- Mg4MoTeO10 in No. 38: GAM atomic volume 12.4 Å^3/atom
- HgZnS2 in R3m: MACE-MPA-0 (machine-learned potential) atomic volume 23.5 Å^3/atom
- InSnI3 in No. 12: BEEF-vdW atomic volume 45.3 Å^3/atom
- Hf2Zr2As in P-3m1: HSEsol atomic volume 21.7 Å^3/atom
- Sr2CdBr6 in P-31m, at 1.5 GPa: SCAN+rVV10 atomic volume 31.7 Å^3/atom
- BN in F-43m, +0.8% biaxial strain in the (110) plane: r2SCAN atomic volume 6.0 Å^3/atom; vs experiment: unstrained BN (F-43m): volume 5.91 Å³/atom (diffraction)
- GaB3Sb4 in No. 25: r2SCAN+SOC atomic volume 20.4 Å^3/atom
- FeCr2S4 in No. 12: r2SCAN atomic volume 13.6 Å^3/atom; vs experiment: FeCr2S4 (Fd-3m): volume 17.83 Å³/atom (diffraction)
- Ti2NbSi2 in No. 127, -3% axial strain in the [110] direction: r2SCAN+SOC atomic volume 15.2 Å^3/atom
- Al3TaO7 in No. 20: HSEsol atomic volume 9.8 Å^3/atom
- MgY3O in No. 221: r2SCAN+rVV10 atomic volume 22.4 Å^3/atom
- Ti3S2Se3Te in No. 156: rVV10 atomic volume 22.4 Å^3/atom
- MgSn2Te3 in No. 164: PBEsol atomic volume 29.4 Å^3/atom
- NaYAs2O7 in C2, +1% uniaxial strain along [100]: PBEsol atomic volume 14.5 Å^3/atom
- SrCaLi2P2 in No. 164: PET-OMAD-S (machine-learned potential) atomic volume 19.9 Å^3/atom
- KRbAg2Se2 in No. 99: r2SCAN atomic volume 27.3 Å^3/atom
- CsNaS in P-6m2: HSE06 atomic volume 32.6 Å^3/atom; vs experiment: CsNaS (P4/nmm): volume 30.43 Å³/atom (diffraction)
- K2H6GeO6 in No. 148: MACE-MPA-0 (machine-learned potential) atomic volume 10.5 Å^3/atom
- TiS in No. 189: LDA atomic volume 15.9 Å^3/atom; vs experiment: TiS (R-3m): volume 14.86 Å³/atom (diffraction)
- L12 Au3Cu, -4.5% axial strain in the [111] direction: WC atomic volume 15.7 Å^3/atom; vs experiment: unstrained Au3Cu (Pm-3m): volume 15.58 Å³/atom (diffraction)
- RbMoSO6 in P312: r2SCAN-L atomic volume 14.7 Å^3/atom
- MgPbTi2O6 in No. 25: PBEsol atomic volume 12.7 Å^3/atom
- CdZn2SSe2 in No. 44: WC atomic volume 22.9 Å^3/atom
- Hf3Au6Zn2Ga in No. 71: HSEsol atomic volume 17.2 Å^3/atom
- K2SnSe3 in P-1, -0.5% biaxial strain in the (001) plane: r2SCAN atomic volume 33.7 Å^3/atom
- InGa2AlAs4 in No. 25, +1.6% isotropic strain within the (100) plane: r2SCAN+D3(BJ)-ATM atomic volume 24.4 Å^3/atom
- Zr2N in No. 141, +3% isotropic strain within the (001) plane: PBEsol atomic volume 16.6 Å^3/atom
- Cd5ZnS4Se2 in No. 25: PBEsol atomic volume 24.8 Å^3/atom
- Ti3CoIr2Al6 in No. 65, at 20 GPa: PET-OMAD-S (machine-learned potential) atomic volume 12.9 Å^3/atom
- Sr2CoZnO2Se2 in No. 156, -1% axial strain in the [11-20] direction: PBEsol (remark: not the ground state) atomic volume 19.5 Å^3/atom
- Ag2CuTaTe4 in No. 111, at 3 GPa: LDA atomic volume 25.5 Å^3/atom
- YNb2B6 in P6/mmm: r2SCAN+rVV10 atomic volume 10.0 Å^3/atom